Simulation summary

Task: estimate the PBEsol result for Ti3Rh2Ag (space group P4/mmm).
Answer: average volume per atom 15.2 Å³/atom

Task: estimate the LDA result for tetragonal SiS2 (-0.8% (001) biaxial strain).
Answer: average volume per atom 20.3 Å³/atom
Experiment gives unstrained SiS2 (I-42d) a volume of 21.34 Å³/atom (diffraction).